DFT results

With HSE06 hybrid DFT, we obtain for cubic europium(II) titanate a computed band gap of 0.62 eV.
With QSGW, we obtain for orthorhombic perovskite strontium zirconium trioxide [Pnma] (r²SCAN-relaxed geometry) a computed band gap of 7.14 eV.
Experiment gives YbAs (Fm-3m) a band gap of 0 eV (a metal, no gap). Calculations on YbAs [Fm-3m] with r2SCAN meta-GGA yield a computed band gap of 0.00 eV.
When KEuSiS4 (P21) is measured, the band gap is 1.72 eV. Calculations on KEuSiS₄ [P2₁] with r2SCANh yield a computed band gap of 0.68 eV.
As measured, DyNiSb (F-43m) has a band gap of 0.13 eV (quoted experiment). Calculations on half-Heusler DyNiSb with HSEsol (remark: 4f levels left out) yield a computed band gap of 0.46 eV.
With HSEsol, we obtain for hexagonal lanthanum oxysulphide a computed band gap of 3.99 eV.
In the lab, Tm2S3 (cubic) shows a band gap of 2.43 eV. With an optimally tuned hybrid, we obtain for bixbyite-type dithulium trisulfide (r²SCAN-relaxed geometry) (remark: 4f levels left out) a computed band gap of 3.80 eV.
Measurements on CrOCl (Pmmn) find a band gap of 2.8 eV. Calculations on CrOCl [Pmmn] with DFT (PBEsol) yield a computed band gap of 1.16 eV.